DFT results

[r²SCAN] orthorhombic RbNa2MnO3 [Pnma, No. 62]: net magnetic moment = 0.57 μB per atom
[PW91] orthorhombic Fe3Cu5 [Pmm2, No. 25]: calculated band gap = 0.00 eV
[PET-MAD-S 1.6 (machine-learned potential)] HgZnS2 [P3m1], -1.6% uniaxial strain along [0001]: lowest optical phonon at the zone centre (negative if imaginary) = 37.87 cm⁻¹
[GGA-PBEsol] orthorhombic HfZrTi2Se8 [Pmm2, No. 25]: volume = 23.4 Å³ per atom
[r²SCAN] monoclinic BaZrAl8 [C2/m, No. 12], ε_[010] = +1.2%, uniaxial (remark: doubtful): energy relative to the unstrained cell = 0.958 meV/atom
[r2SCAN0] MgCdZn2O4 [P3m1], +2% biaxial strain in the (11-20) plane: calculated smallest direct gap = 2.929 eV
[HSE06@PBE] monoclinic Na5YSe2S2 [P2_1, No. 4]: calculated smallest direct gap = 3.604 eV
[GGA-PBE] orthorhombic SbTaF8 [Cmmm, No. 65]: hole mass (harmonic mean over directions) = 1.904 m_e
[revPBE] In4GaAlN6 [Cm]: hole mass (harmonic mean over directions) = 0.151 m_e
[GGA-PBE] rhombohedral ScAlO3 [R3c, No. 161], P = 5 GPa: volume = 9.8 Å³ per atom [experiment: ScAlO3 (Pnma) at ambient pressure: volume = 9.30 Å³/atom (283 K, diffraction)]
[LDA] alpha-MnTe [P6_3/mmc, No. 194] (remark: doubtful): density of states within about 0.2 eV of the Fermi level = 0.284 states/eV per atom
[GGA-PBEsol] TaWTi2Si4 [Pmm2], -2% biaxial strain in the (100) plane: longest distance from Ti to its first shell of neighbours = 3.090 Å, strain normal to the (100) plane = 2.820 %
[r2SCAN+D3(BJ)] trigonal Au2AgIn2 [P3m1, No. 156] (remark: doubtful: it includes the strain energy of another functional's geometry): formation energy = 0.03 eV per atom
[PET-OMAD-S (machine-learned potential)] tetragonal AuZr2 [I4/mmm, No. 139], constrained to the CuZr2 lattice (remark: without LO-TO splitting): highest zone-center phonon frequency = 239 cm⁻¹
[r²SCAN] orthorhombic Ag3Zn3Ge2 [Pmm2, No. 25]: volume = 16.5 Å³ per atom
[GGA-PBEsol] tetragonal LiLaAg2 [P4/mmm, No. 123], uniaxially strained by +1.6% along [110], zero transverse strain: calculated band gap = 0.00 eV
[optB88-vdW+U] cubic Rb2MnF6: largest spin moment on one atom = 2.904 μB
[MACE-MPA-0+D3(BJ) (machine-learned potential)] CdZnTe2 [P3m1], +1.6% biaxial strain in the (0001) plane: energy relative to the unstrained cell = 4.239 meV/atom, mean in-plane stress, positive in tension = 1.296 GPa
[TPSS] TiTaNbC3 [P3m1]: density of states within about 0.2 eV of the Fermi level = 0.325 states/eV per atom
[GGA-PBEsol] hexagonal Na3P [P63/mmc]: volume = 23.1 Å³ per atom [experiment: volume = 23.32 Å³/atom (165 K, diffraction)]
[HSE06@PBE] tetragonal LaOF, ε_[110] = -3.6%, uniaxial: calculated band gap = 6.76 eV
[HSE06@PBE] defect chalcopyrite ZnGa2Te4: calculated smallest direct gap = 1.674 eV [experiment: band gap = 1.35 eV (defect chalcopyrite, 298 K, structure assignment uncertain)]
[GGA-PBEsol] tetragonal Sr2HfSnO6 [P4/m, No. 83], ε_biax = +2% in the (001) plane: lattice constant a = 5.809 Å, lattice constant c = 4.095 Å, density = 6.831 g/cm³, mean distance to the nearest neighbour = 2.182 Å, shortest distance from Sr to its first shell of neighbours = 2.654 Å, longest distance from Sr to its first shell of neighbours = 2.904 Å
[PET-OMat-S (machine-learned potential)] orthorhombic Cd3PbTe4 [Amm2, No. 38]: formation energy = -0.38 eV per atom
[MS2] trigonal GaAlP2 [P3m1, No. 156], P = 2 GPa: lowest optical phonon at the zone centre (negative if imaginary) = 89.22 cm⁻¹
[GFN1-xTB (tight binding)] hexagonal B6N5P [P-6m2, No. 187]: volume = 10.4 Å³ per atom
[CHGNet 0.3.0 (machine-learned potential)] CrNbTe2O10 [P4]: volume = 14.6 Å³ per atom
[GGA-PBEsol] orthorhombic Nb2VN3 [Immm, No. 71], P = 4.5 GPa: density of states within about 0.2 eV of the Fermi level = 0.593 states/eV per atom, spin polarisation near the Fermi level = 15.84 %, largest spin moment on one atom = 0.808 μB
[GGA-PBEsol] orthorhombic WTiO4 [Cmmm, No. 65]: lattice constant a = 6.622 Å, lattice constant b = 6.851 Å, lattice constant c = 2.835 Å, density = 7.637 g/cm³, mean distance to the nearest neighbour = 1.968 Å, shortest distance from O to its first shell of neighbours = 1.952 Å
[GGA-PBEsol] cubic ZrN, P = 4 GPa: lattice constant a = 4.522 Å, density = 7.557 g/cm³, mean distance to the nearest neighbour = 2.261 Å, shortest distance from Zr to its first shell of neighbours = 2.261 Å, longest distance from Zr to its first shell of neighbours = 2.261 Å, change in volume = -1.426 % [experiment: ZrN (Fm-3m) at ambient pressure: a = 4.57 Å; ZrN (cubic, Fm-3m) at ambient pressure: density = 7.09 g/cm³ (298 K)]
[GGA-PBEsol] L12 NiPt3 [Pm-3m, No. 221]: elastic constant C12 = 223.4 GPa, elastic constant C44 = 120.1 GPa, largest spin moment on one atom = 0.643 μB, Poisson's ratio (Hill average) = 0.339, longitudinal speed of sound in a polycrystal = 4.583 km/s, transverse speed of sound in a polycrystal = 2.260 km/s
[LDA] Bi3AsSeTe5 [Cm]: volume = 29.9 Å³ per atom